DFT results

1. CdSnSeTe in No. 129: DFT (LDA) (remark: doubtful) near-Fermi-level density of states (DOS, window half-width ≈ 0.2 eV) 0.210 states/eV per atom
2. Ga$_{2}$Ag$_{2}$Ce in No. 139: DFT (LDA) (remark: doubtful) near-Fermi-level density of states (DOS, window half-width ≈ 0.2 eV) 1.608 states/eV per atom, near-E$_{F}$ spin polarization 53.26 %
3. GeSi$_{3}$C$_{6}$ in No. 8: WC near-Fermi-level density of states (DOS, window half-width ≈ 0.2 eV) 0.163 states/eV per atom
4. GeBeSeTe in P-6m2: rev-vdW-DF2 near-Fermi-level density of states (DOS, window half-width ≈ 0.2 eV) 0.201 states/eV per atom
5. TlVP2Br2 in P-6m2, hexagonal, keeping the InVP2Br2 lattice: PBE+D3(BJ) near-Fermi-level density of states (DOS, window half-width ≈ 0.2 eV) 0.502 states/eV per atom
6. Pt2Ni2GeSi3 in Pm, -1% uniaxial strain along [100]: DFT-PBEsol near-Fermi-level density of states (DOS, window half-width ≈ 0.2 eV) 0.255 states/eV per atom, E(ε) − E(0) 1.047 meV/atom, uniaxial tensile stress (negative in compression) -2.230 GPa
7. CrMoO6 in P4/mmm, at 5 GPa: DFT-PBEsol near-Fermi-level density of states (DOS, window half-width ≈ 0.2 eV) 0.444 states/eV per atom, near-E$_{F}$ spin polarization -13.24 %, highest spin magnetic moment among all atomic sites 0.075 μB
8. Pt2GeSi in P21/m, +0.5% biaxial strain in the (001) plane: AM05 near-Fermi-level density of states (DOS, window half-width ≈ 0.2 eV) 0.247 states/eV per atom, E(ε) − E(0) 0.604 meV/atom, average in-plane stress (tensile positive) 1.183 GPa
9. MnZrSi$_{2}$ in No. 31: DFT-PBEsol near-Fermi-level density of states (DOS, window half-width ≈ 0.2 eV) 0.423 states/eV per atom, near-E$_{F}$ spin polarization 48.16 %, highest spin magnetic moment among all atomic sites 1.103 μB
10. Al$_{5}$CuNi$_{3}$Ru in No. 99, shear strain of +3.6% between the [100] and [001] directions: rev-vdW-DF2 near-Fermi-level density of states (DOS, window half-width ≈ 0.2 eV) 0.327 states/eV per atom, E(ε) − E(0) 5.030 meV/atom, stress in shear 3.653 GPa
11. TaWSe$_{2}$Te$_{2}$ in No. 187: DFT-PBE near-Fermi-level density of states (DOS, window half-width ≈ 0.2 eV) 0.537 states/eV per atom
12. IrFeVGe in No. 216: DFT-PBE (remark: not the ground state) near-Fermi-level density of states (DOS, window half-width ≈ 0.2 eV) 0.784 states/eV per atom, Fermi velocity averaged over the Fermi surface 1.939 10⁵ m/s, highest spin magnetic moment among all atomic sites 1.815 μB
13. Nb$_{4}$Ta$_{2}$CN$_{2}$ in No. 5, uniaxially strained by +1% along [001], zero transverse strain: DFT-PBEsol near-Fermi-level density of states (DOS, window half-width ≈ 0.2 eV) 0.325 states/eV per atom, E(ε) − E(0) 1.943 meV/atom, uniaxial tensile stress (negative in compression) 4.523 GPa
14. CoNi3 in R-3m, +1.5% biaxial strain in the (0001) plane: DFT-PBEsol near-Fermi-level density of states (DOS, window half-width ≈ 0.2 eV) 1.288 states/eV per atom, Fermi velocity averaged over the Fermi surface 2.826 10⁵ m/s, near-E$_{F}$ spin polarization -74.55 %, highest spin magnetic moment among all atomic sites 1.711 μB, E(ε) − E(0) 7.341 meV/atom, average in-plane stress (tensile positive) 6.951 GPa [observed: unstrained CoNi3 (alloy, Fm-3m): ordered moment 1.9 μB (for Co, neutron diffuse scattering)]
15. Mo$_{3}$NbC$_{2}$N$_{2}$ in No. 156, -0.8% strain applied along the [11$\bar{2}$0] axis: DFT (LDA) near-Fermi-level density of states (DOS, window half-width ≈ 0.2 eV) 0.325 states/eV per atom
16. MoZrHf$_{2}$N$_{4}$ in No. 156: vdW-DF-C09 near-Fermi-level density of states (DOS, window half-width ≈ 0.2 eV) 0.390 states/eV per atom
17. SnCuAg in No. 139: DFT-PBE near-Fermi-level density of states (DOS, window half-width ≈ 0.2 eV) 0.319 states/eV per atom
18. Cu$_{2}$Li$_{4}$GeSb in No. 115, +3.6% (100) biaxial strain, out-of-plane dimension fixed: DFT-PBE near-Fermi-level density of states (DOS, window half-width ≈ 0.2 eV) 0.220 states/eV per atom, E(ε) − E(0) 14.74 meV/atom, average in-plane stress (tensile positive) 4.202 GPa
19. GaRu in No. 221, with the lattice vectors of CoGa: DFT-PBEsol near-Fermi-level density of states (DOS, window half-width ≈ 0.2 eV) 0.719 states/eV per atom, Fermi velocity averaged over the Fermi surface 5.648 10⁵ m/s
20. MoHf$_{2}$N$_{3}$ in No. 164, biaxially strained by -1.2% in the (0001) plane: LAK near-Fermi-level density of states (DOS, window half-width ≈ 0.2 eV) 0.441 states/eV per atom
21. NbTaAsP in No. 25, biaxially strained by +1.5% in the (001) plane: revTPSS (remark: doubtful) near-Fermi-level density of states (DOS, window half-width ≈ 0.2 eV) 0.100 states/eV per atom
22. Nb$_{2}$Ta$_{3}$C$_{5}$ in No. 139: DFT-PBE near-Fermi-level density of states (DOS, window half-width ≈ 0.2 eV) 0.338 states/eV per atom
23. B11 CuTi, 3 GPa: DFT-PBE near-Fermi-level density of states (DOS, window half-width ≈ 0.2 eV) 0.609 states/eV per atom, Fermi velocity averaged over the Fermi surface 3.876 10⁵ m/s
24. PtCo$_{2}$Fe$_{3}$ in No. 164: DFT-PBEsol near-Fermi-level density of states (DOS, window half-width ≈ 0.2 eV) 1.099 states/eV per atom, near-E$_{F}$ spin polarization -72.74 %, highest spin magnetic moment among all atomic sites 2.854 μB
25. TiSSe in No. 160: PBE+D3(BJ) near-Fermi-level density of states (DOS, window half-width ≈ 0.2 eV) 0.303 states/eV per atom, Fermi velocity averaged over the Fermi surface 2.038 10⁵ m/s
26. GeSb$_{2}$S$_{4}$ in No. 166, +1% (0001) biaxial strain, out-of-plane dimension fixed: optB86b-vdW near-Fermi-level density of states (DOS, window half-width ≈ 0.2 eV) 0.403 states/eV per atom
27. TiWS$_{3}$Se in No. 156: rev-vdW-DF2 near-Fermi-level density of states (DOS, window half-width ≈ 0.2 eV) 0.282 states/eV per atom
28. CuIrW$_{2}$ in No. 25: PW91 near-Fermi-level density of states (DOS, window half-width ≈ 0.2 eV) 0.663 states/eV per atom, Fermi velocity averaged over the Fermi surface 3.989 10⁵ m/s
29. SnTe2, sheet: MS2 near-Fermi-level density of states (DOS, window half-width ≈ 0.2 eV) 0.407 states/eV per atom
30. Ni$_{2}$Pd$_{2}$SiGe$_{3}$ in No. 6, uniaxially strained by +3% along [100], zero transverse strain: DFT-PBEsol near-Fermi-level density of states (DOS, window half-width ≈ 0.2 eV) 0.354 states/eV per atom, E(ε) − E(0) 9.195 meV/atom, uniaxial tensile stress (negative in compression) 6.296 GPa
31. AuSbPI in Pmc21: PBE+D3(BJ) near-Fermi-level density of states (DOS, window half-width ≈ 0.2 eV) 0.511 states/eV per atom
32. AlAg$_{6}$Sb in No. 25, -1% strain applied along the [010] axis: vdW-DF-C09 near-Fermi-level density of states (DOS, window half-width ≈ 0.2 eV) 0.279 states/eV per atom